Compound & Space group & System & Functional & Remark & Result & experiment \\
\hline
Ta4Ti3W & P4/mmm & - & PET-OMAD-S (machine-learned potential) & - & shear modulus (Hill average) 20.85 GPa; Young's modulus (Hill average) 59.69 GPa; elastic constant C11 177.4 GPa; elastic constant C12 141.9 GPa; elastic constant C13 137.6 GPa; elastic constant C33 145.8 GPa & - \\
CdCu$_{2}$ZnO$_{4}$ & Pmmm & - & LDA (VWN) & - & calculated band gap 0.00 eV & - \\
ordered Sc$_{4.5}$Al$_{1.5}$N & P$\bar{3}$m1 & at 16 GPa & PBEsol & doubtful: the average over energy may be far from the value at the Fermi level itself, and can even change the other way & density of states within about 0.4 eV of the Fermi level 0.650 states/eV per atom & - \\
HfMn$_{3}$Zn$_{8}$ & P3m1 & - & MS1 & - & density of states within about 0.4 eV of the Fermi level 0.526 states/eV per atom; spin polarisation near the Fermi level -44.63 %; largest spin moment on one atom 4.056 μB & - \\
Ba$_{3}$RhC$_{3}$N$_{3}$ & P6$_{3}$/m & +1.6% uniaxial strain along [11-20], other dimensions held & r2SCAN & - & electron effective mass 0.73 electron masses & - \\
Pt$_{2}$Co$_{2}$GeSi$_{3}$ & Pm & +3.6% shear strain between [001] and [010] & optB88-vdW & - & calculated band gap 0.00 eV & - \\
WMo$_{2}$O$_{8}$ & P$\bar{3}$m1 & - & r²SCAN+rVV10 & - & density of states within about 0.4 eV of the Fermi level 0.271 states/eV per atom & - \\
L12 VCo$_{3}$ & - & +1% biaxial strain in the (111) plane & SOGGA & - & volume 10.5 Å³ per atom & unstrained VCo3 (P6/mmm): volume 11.21 Å³/atom (diffraction) \\